At the rigid-ion Morse (force field) level, lithium niobate-type magnesium titanate shows a single-crystal elastic constant C44 of 97.98 GPa, a Voigt-Reuss-Hill Poisson ratio ν_VRH of 0.274, a polycrystalline longitudinal sound velocity of 9.266 km s⁻¹, an aggregate shear-wave velocity V_S of 5.171 km s⁻¹ and a θ_D from elastic constants of 788.1 K. As measured, MgTiO3 (R-3) has a Debye temperature of 687 K (from elastic constants, from the density and sound velocities measured by Liebermann). As measured, MgTiO3 (ilmenite structure, R-3) has a longitudinal speed of sound of 8.38 km/s (polycrystal) and a transverse speed of sound of 4.49 km/s (polycrystal).
According to PET-MAD-S 1.6 (machine-learned potential), VGeSi (I4mm) has a single-crystal elastic constant C44 of 190.8 GPa, a Voigt-Reuss-Hill Poisson ratio ν_VRH of 0.178, a polycrystalline longitudinal sound velocity of 7.198 km s⁻¹, an aggregate shear-wave velocity V_S of 4.504 km s⁻¹ and a θ_D from elastic constants of 623.2 K.
At the GGA-PBE level, ZnHgSTe (R3m) shows a single-crystal elastic constant C44 of 16.38 GPa, a Voigt-Reuss-Hill Poisson ratio ν_VRH of 0.321, a polycrystalline longitudinal sound velocity of 3.388 km s⁻¹, an aggregate shear-wave velocity V_S of 1.740 km s⁻¹ and a θ_D from elastic constants of 191.1 K.
At the SevenNet-0 (machine-learned potential) level, Zn4MgO5 (R3m) shows a single-crystal elastic constant C44 of 33.16 GPa.